Simulation summary

At the r²SCAN level, MnFeCoNi$_2$ (space group Pm) (1/1 superlattice) shows a calculated electronic band gap of 0.0 eV.
At the PBE level, TaVCo$_6$ (space group Cmmm) (1/1 superlattice) shows a net magnetic moment μ of 0.5 μ_B/atom.
According to r²SCAN, CdMg$_3$Se$_2$S$_2$ (space group Pm) (2/2 superlattice) has an average bond length from Se to its 4 closest atoms of 2.572 Å and an average bond length from S to its 4 closest atoms of 2.497 Å.
At the PBEsol level, CdPbHg$_2$Se$_4$ (space group P3m1) (2/2 superlattice) shows an atomic volume of 31 Å3/atom.
According to PBEsol, rock-salt CaSe (space group Fm$\bar{3}$m) has a harmonic average of the effective mass of holes over crystal directions of 0.382 m0.
According to r²SCAN, Nb2AsP (space group Pmm2) (1 + 1 superlattice) has an enthalpy of formation of -0.9 eV atom⁻¹.
According to PBEsol, Ga$_3$AlSb$_2$As$_2$ (space group Amm2) (1/1 superlattice) has an atomic volume of 26 Å3/atom.
According to PBE, Bi$_4$O$_4$TeS (space group P4/nmm) (2/2 superlattice) has a crystal density of 8.995 g/cm3, an avg. NN distance r$_{NN}$ of 2.547 Å, a lattice constant a of 3.943 Å, a c of 25.16 Å, an average bond length from Te to its 22 closest atoms of 3.777 Å and an average bond length from S to its 22 closest atoms of 3.605 Å.
At the HSE03 level, a 2D sheet of GaS (2L, θ = 180°, S-over-hollow registry) shows a calculated electronic band gap of 2.6 eV.
According to PBE, Cs$_2$CdPbBr$_3$Cl$_3$ (space group R$\bar{3}$m) (2/2 superlattice) has a harmonic average of the effective mass of holes over crystal directions of 0.597 m0.
According to SevenNet-0 (machine-learned potential), Cu6GaSn (space group P-3m1) (2 + 2 superlattice) has a compression modulus of 117 GPa.
According to PET-OMat-S (machine-learned potential), LaYNi$_2$C$_4$ (space group Pmm2) (1/1 superlattice) has an atomic volume of 13 Å3/atom.
At the PBEsol level, NiCuIn (space group P3m1) shows an enthalpy of formation of 0.2 eV atom⁻¹.
According to PET-OMAD-S (machine-learned potential), InGaSeS (space group Pm) (1/1 superlattice) has a compression modulus of 30 GPa.
At the BLYP level, HfZrV2Re2 (space group Imm2) (1 + 1 superlattice) shows an atomic volume of 17 Å3/atom.
At the PET-OMat-S (machine-learned potential) level, Ti4P2IBr (space group P-6m2) (2 + 2 superlattice) shows an enthalpy of formation of -0.8 eV atom⁻¹.
According to rSCAN, LaBiTe2F2 (space group P3m1) (1 + 1 superlattice) has an atomic volume of 27 Å3/atom.
According to r2SCAN+rVV10, a 2D sheet of InTe (double layer, interlayer rotation 180°, Te at the In top site) has a valence band maximum below the vacuum level of 5.3 eV.
At the PBE+D3(BJ) level, Sn2TeSSe2 (space group Cm) (1 + 1 superlattice) shows a crystal density of 5.837 g/cm3, an avg. NN distance r$_{NN}$ of 2.714 Å, a lattice constant a of 13.78 Å, a cell parameter along the b axis of 3.867 Å, a c of 6.692 Å and a conventional-cell β of 117.7 deg.
According to PBEsol, Cd$_2$MgZnTe$_4$ (space group I$\bar{4}$) (1/1 superlattice) has an atomic volume of 32 Å3/atom.
According to PBEsol, CoNiCu (space group Imm2) has an atomic volume of 11 Å3/atom.
According to HSE06+D3(BJ), a 2D sheet of SnS$_2$ (bilayer, 0° twist, S atop Sn) has an E$_{vac}$ − E$_{CBM}$ of 5.1 eV.
At the MACE-MPA-0 (machine-learned potential) level, WMoCo$_3$Ni$_3$ (space group P$\bar{6}$m2) (1/1 superlattice) shows a G$_{VRH}$ of 112.5 GPa, a Young's modulus (Voigt–Reuss–Hill average) of 292.5 GPa, a c$_{11}$ of 398.2 GPa, a c$_{12}$ of 159.6 GPa, a c$_{13}$ of 158.2 GPa and a c$_{33}$ of 452.7 GPa.
According to r²SCAN, Ag2Se (space group Fm-3m) has an atomic volume of 22 Å3/atom. Measurements on Ag2Se (P212121) find a volume of 19.80 Å³/atom (diffraction).